DFT results

wolframite-type NiMoO4 (P2/c), -2% biaxial strain in the (010) plane
functional: DFT (PBEsol)
remark: not the ground state
largest atomic spin magnetic moment: 1.463 μB
strain energy per atom: 7.480 meV/atom
mean in-plane stress (negative in compression): -5.941 GPa
experiment: unstrained NiMoO4 (C2/m): ordered moment = 1.62 μB (for Ni, 1.5 K, neutron powder diffraction)

C40 CrSi2 (P6222), at 10 GPa
functional: hybrid DFT (HSE06)
theoretical E_g (direct): 1.519 eV
experiment: CrSi2 (P6222) at ambient pressure: smallest direct gap = 0.67 eV (optical absorption)

YAu2In2 (I4/mmm)
functional: vdW-DF3-opt2
volume per atom: 22.6 Å³ per atom

InAl5Sb6 (R3)
functional: PET-OMAD-S (machine-learned potential)
K_0: 50 GPa

IrNiCuAl (F-43m, no. 216)
functional: SCAN
volume per atom: 12.1 Å³ per atom

SiP (R-3m, no. 166), biaxially strained by +2% in the (0001) plane
functional: BLYP+D3
volume per atom: 22.6 Å³ per atom
experiment: unstrained SiP (Cmc21): volume = 20.64 Å³/atom (293 K, diffraction)

LiCaZn4Ga2Al2 (C222, no. 21)
functional: MACE-MPA-0 (machine-learned potential)
volume per atom: 18.8 Å³ per atom

TaNbSi2C4 (P3m1, no. 156), biaxially strained by -1.5% in the (10-10) plane
functional: DFT (r2SCAN)
volume per atom: 12.0 Å³ per atom